Computed values

| Compound | Space group | System | Functional | Computed E_gap [eV] | observed |
|---|---|---|---|---|---|
| TiSnS2Se2 | Pm | at 6 GPa | DFT (r2SCAN) | 0.0 | - |
| Be2Mg2SSe3 | #156 | - | hybrid DFT (HSE06) | 4.0 | - |
| Cu2GeS2Te | #8 | - | hybrid DFT (HSE06) | 1.0 | - |
| Ag3ScMgCa | #139 | - | GAM | 0.0 | - |
| GaIn2NSb2 | #156 | (11-20) in-plane biaxial strain of -1.5% | DFT-LDA | 0.0 | - |
| Ag4TeS7 | #1 | - | hybrid DFT (HSE06) | 2.3 | - |
| Bi3S3O2 | I4/mmm | +2.4% biaxial strain in the (001) plane, other dimensions held | DSH | 0.9 | - |
| TaRb2F4 | #69 | - | DFT (PBEsol) | 0.0 | - |
| Ga4Ag2Ca | #139 | - | DFT (r2SCAN) | 0.0 | - |
| Ir5Ta | #65 | (001) in-plane biaxial strain of +1.5% | hybrid DFT (HSE06) | 0.0 | - |
| Au | - | under uniaxial strain of +1.5% in the [001] direction | HISS | 0.0 | unstrained Au (Fm-3m): band gap = 0 eV (a metal, no gap) |
| Zn3Hg2MgS6 | #156 | P = 0.5 GPa | DD-RSH-CAM | 2.4 | - |
| GaBaBO3F2 | #176 | - | hybrid DFT (HSE06) | 7.2 | - |
| Ru3Al | Fm-3m | on the lattice of Fe3Al | hybrid DFT (HSE06) | 0.0 | - |
| Zn2HgAsI3 | Pm | +2.4% biaxial strain in the (010) plane | sX-LDA | 1.3 | - |
| ZnCaSSe | #25 | - | GW (G₀W₀@HSE06) | 3.4 | - |
| Zn5S2Se3 | Imm2 | +2.4% uniaxial strain along [010] | hybrid DFT (HSE06) | 2.6 | ZnS0.4Se0.6 (alloy, F-43m): band gap = 2.83 eV (film, optical transmittance) |
| SnBaF6 | #166 | - | DFT (PBEsol) | 5.0 | - |
| TiMoGe | Pmm2 | on the lattice of TiNbGe | hybrid DFT (HSE06) | 0.0 | - |
| GaTi6Si | #200 | - | HISS | 0.0 | - |
| PtGe2 | #58 | - | vdW-DF3-opt2 | 0.0 | band gap = 0 eV (metallic, no gap) |
| InO | I4/mmm | - | DFT (r2SCAN) | 1.1 | - |
| Zn2NbTi3 | #123 | - | hybrid DFT (HSE06) | 0.0 | - |
| Al3P2As | #156 | - | DFT (PBEsol) | 1.2 | - |